Experiment gives Bi2Se3 (Pnma) a volume of 28.11 Å³/atom (diffraction). Within r2SCAN+D4, orthorhombic Bi2Se3 (Pnma) is found to have a volume of 28.8 Å³ per atom. Within r²SCAN, LaAu3Sn2 (Immm) is found to have a volume of 23.5 Å³ per atom. Within r2SCAN+rVV10, In2BiTe (R-3m) is found to have a volume of 29.9 Å³ per atom. Within r2SCAN+rVV10, Ag2S3 (Fdd2) is found to have a volume of 22.4 Å³ per atom. PdIn16Ge16Te47 (Cm) was studied in r2SCAN+rVV10, where its volume equals 31.6 Å³ per atom. Hf8Ti15OsO48 (P1) was studied in r²SCAN, where its volume equals 11.5 Å³ per atom. Within HSE, Sr2GaSbO6 (I4/m) is found to have a volume of 12.2 Å³ per atom. As measured, Tl2O3 (Ia-3) has a volume of 14.61 Å³/atom (diffraction). cubic Tl2O3 (without spin polarization) was studied in r²SCAN, where its volume equals 14.9 Å³ per atom. RbAu3Ge2 (Pmmn) was studied in r²SCAN, where its volume equals 24.9 Å³ per atom. Zr4C3 (C2/m) was studied in r²SCAN, where its volume equals 14.9 Å³ per atom. Within r²SCAN, CrNi6Cu (P4/mmm) is found to have a volume of 10.8 Å³ per atom. Within r2SCAN+rVV10, TiTeS (P-3m1) is found to have a volume of 23.8 Å³ per atom. Pb4ZnTiNb2O12 (Pm) was studied in r²SCAN, where its volume equals 13.6 Å³ per atom. Within r2SCANh, Zn8WTe7O32 (C2) is found to have a volume of 11.0 Å³ per atom. Tb2Mo2C3 (C2/m) was studied in r²SCAN, where its volume equals 14.9 Å³ per atom. Within r2SCAN+rVV10, aluminate sodalite Cd4Al6O12Te is found to have a volume of 15.6 Å³ per atom. Within r2SCAN+rVV10, Hf5Te4 (I4/m) is found to have a volume of 23.8 Å³ per atom. Within r²SCAN, MnFe3Al4 (P4/mmm) is found to have a volume of 13.1 Å³ per atom. Experimentally, Li4Ce3Ge4 (Immm) has a volume of 20.66 Å³/atom (200 K, diffraction). Within r2SCAN+rVV10, Li4Ce3Ge4 (Immm) is found to have a volume of 20.2 Å³ per atom. Sr2Si5N8 (Pmn21) was studied in r2SCANh, where its volume equals 12.1 Å³ per atom. Y2Ir2Si (C2/c) was studied in r²SCAN, where its volume equals 19.7 Å³ per atom. Within r²SCAN, Gd7TmMo12O48 (Cm) is found to have a volume of 17.2 Å³ per atom. Gd4Te7 (P-4m2) was studied in r²SCAN, where its volume equals 31.1 Å³ per atom. Within r2SCAN+rVV10, Hf4Ni15Al (P4/mmm) is found to have a volume of 12.1 Å³ per atom. GaGeSe (R-3m) was studied in r2SCAN+D4, where its volume equals 24.2 Å³ per atom. CrRe2O8 (P-3m1) was studied in r²SCAN, where its volume equals 15.3 Å³ per atom. Zn8MnTa15N32 (P1) was studied in r²SCAN, where its volume equals 11.8 Å³ per atom. Experiment gives InS (Pnnm) a volume of 23.29 Å³/atom (diffraction). Within r2SCAN+rVV10, orthorhombic InS is found to have a volume of 23.9 Å³ per atom. BaIrAs2 (Cmcm) was studied in r2SCAN+rVV10, where its volume equals 22.6 Å³ per atom. ScPtSi2 (Pnma) was studied in r²SCAN, where its volume equals 17.0 Å³ per atom. Within r²SCAN, BaCr2As2 (I4/mmm) is found to have a volume of 22.6 Å³ per atom. Tm3Cu3Sb4 (I-43d) was studied in r²SCAN, where its volume equals 21.3 Å³ per atom.